CuSCN [Pbca], on the r2SCAN structure | r2SCANh | calculated band gap 3.37 eV [measured: CuSCN (phase not stated): band gap = 3.4 eV (p-type)]
Tl2CdSnSe4 [I-42m] | r²SCAN | lattice constant a 8.162 Å | lattice constant c 6.934 Å [measured: a = 8.048, c = 6.857 Å (X-ray diffraction)]
NdScO3 [Pnma] | HSE06+D3 | electronic permittivity 4.25
BiSbTeSe2 [R3m] | BLYP (remark: it relaxed far from the starting structure; of the electrons alone, at long wavelengths) | refractive index 3.33 | birefringence 2.31
KOs2O6 [Fd-3m] | AM05 | volume 14.3 Å³ per atom [measured: volume = 14.25 Å³/atom (diffraction)]
scheelite LiGdF4, on the r2SCAN structure | r2SCAN with independent particles and r2SCAN's gap | electronic permittivity 2.43
LiI [Fm-3m] | HSE06 | elastic constant C33 33.4 GPa | elastic constant C44 15.1 GPa | elastic constant C66 15.1 GPa [measured: C44 = 13.5 GPa (rock salt, single crystal)]
B1 CaO | r2SCAN+D3 | electronic permittivity 3.53 [measured: electronic permittivity = 3.28 (square of refractive index)]
calcite-type FeBO3, on the r2SCAN+U structure | r2SCAN with its own U and V | calculated band gap 3.79 eV
cotunnite-type SnCl2 [Pnma], on the r2SCAN+rVV10 structure | QSGW with the vertex | calculated band gap 5.16 eV [measured: band gap = 3.9 eV]
eta′-Cu6Sn5 | BLYP | isotropic shear modulus 22.9 GPa | isotropic Young's modulus 61.0 GPa | isotropic Poisson's ratio 0.331 | elastic constant C11 95.9 GPa | elastic constant C12 40.9 GPa | elastic constant C13 45.1 GPa [measured: shear modulus = 35.9 GPa (ultrasonic pulse-echo), Young's modulus = 85.56 GPa (293 K, static compression test), Poisson's ratio = 0.31 (ultrasonic pulse-echo)]
Cd2SnO4 [Pbam] | r2SCANh | calculated least direct gap 1.99 eV